First-principles data

## antifluorite Li2S [Fm-3m]
MACE-MPA-0 (machine-learned potential) results
remark: without LO-TO splitting
highest Γ-point phonon frequency: 350 cm⁻¹
experiment: highest zone-centre phonon = 373 cm⁻¹ (powder, Raman spectroscopy)

## CdZnAsBr [R3m]
PET-MAD-S 1.6+D3(BJ) (machine-learned potential) results
B_0: 36 GPa

## ordered Ge1.5Si1.5N4 [Pm, no. 6]
rev-vdW-DF2 results
hole effective mass (harmonic mean over directions): 1.248 m0

## BaI2 [Pnma, no. 62]
DFT (PBEsol) results
minimum optical phonon frequency ω_min at the Γ point (imaginary modes negative): 24.27 cm⁻¹
mean clamped-ion dielectric constant: 4.612
direction-averaged n(0): 2.147

## Ag2In2Sn [Cm], +2% biaxial strain in the (100) plane, other dimensions held
DFT (PBEsol) results
density of states N(E) averaged over approximately E_F ± 0.2 eV: 0.388 states/eV per atom
E_strain: 7.493 meV atom⁻¹
direction-averaged in-plane stress σ_ip (positive for tension): 2.597 GPa

## Eu3Ir4Ge16 [I4/mmm, no. 139]
PBE+U results
magnetization M: 0.30 μB/atom

## SnHfSiO6 [P2, no. 3]
DFT-LDA results
volume: 19.6 Å³/atom

## Na2Cu2TeO6 [C2/m, no. 12]
DFT (PBEsol) results
largest local magnetic moment (spin contribution): 0.543 μ_B

## Hg2ZnSeTe2 [Imm2]
DFT (PBEsol) results
a: 4.385 angstrom
unit cell dimension b: 4.419 angstrom
c-axis length: 18.71 angstrom
mass density: 7.334 g/cm³
mean NN distance: 2.655 angstrom

## TaMo3S8 [P-6m2]
PBE+D3(BJ) results
a: 3.189 angstrom
c-axis length: 24.02 angstrom
mass density: 5.694 g/cm³
mean NN distance: 2.417 angstrom
min. Mo–1NN distance: 2.407 angstrom
first-shell Mo bond distance (max.): 2.408 angstrom

## tetragonal SiS2 [I-42d]
HSE06@PBE results
calculated E_gap: 4.31 eV

## Pt4NiGe5 [P3m1, no. 156]
revTPSS results
density of states N(E) averaged over approximately E_F ± 0.2 eV: 0.443 states/eV per atom

## Y2Si3P4O3 [P-421m, no. 113]
SevenNet-0 (machine-learned potential) results
formation enthalpy: -1.49 eV atom⁻¹

## Sc2GeSiO7 [Cm, no. 8]
SevenNet-l3i5 (machine-learned potential) results
G_VRH: 59.56 GPa
isotropic Young's modulus in the Voigt–Reuss–Hill (VRH) scheme: 157.4 GPa
ν_H: 0.322
polycrystalline longitudinal sound velocity: 7.817 km/s
polycrystalline transverse sound velocity: 4.009 km/s
elastic Debye temperature θ_D: 578.7 K

## Bi2RuFeO6 [R3, no. 146]
PET-OMat-S (machine-learned potential) results
G_VRH: 33.13 GPa
isotropic Young's modulus in the Voigt–Reuss–Hill (VRH) scheme: 89.86 GPa
stiffness matrix element C11: 187.6 GPa
stiffness matrix element C12: 127.6 GPa
stiffness matrix element C13: 70.85 GPa
stiffness matrix element C33: 104.2 GPa

## B4N3As [P-6m2], on the lattice of B4N3P
WC results
calculated min. direct gap: 0.500 eV

## TiBiAl2O6 [P4/mmm, no. 123]
DFT-LDA results
remark: without LO-TO splitting
highest Γ-point phonon frequency: 956 cm⁻¹

## Bi3SbSe3Te3, 2D sheet
WC results
electron affinity: 4.95 eV

## PbSi2N4 [P21/m, no. 11]
GFN1-xTB (tight binding) results
minimum optical phonon frequency ω_min at the Γ point (imaginary modes negative): 54.73 cm⁻¹

## FeCoPdNi [Pmmm]
PET-OMat-S (machine-learned potential) results
volume: 12.3 Å³/atom

## Si5C4Ge [I-4]
rev-vdW-DF2 results
remark: without LO-TO splitting
highest Γ-point phonon frequency: 751 cm⁻¹

## LaY3O6 [Cm, no. 8], [001] axis strained uniaxially by -0.8%
DFT (PBEsol) results
first-shell La bond distance (max.): 2.677 angstrom
⟨ε_⊥⟩: 0.345 %

## Cs3RbF4 [Cmmm]
AM05 results
m_e*: 0.44 m0

## C15 ZrMn2 [Fd-3m, no. 227]
DFT (PBE) results
density of states N(E) averaged over approximately E_F ± 0.2 eV: 1.080 states/eV per atom
electron spin polarization in an energy window around E_F: 41.88 %
largest local magnetic moment (spin contribution): 0.924 μ_B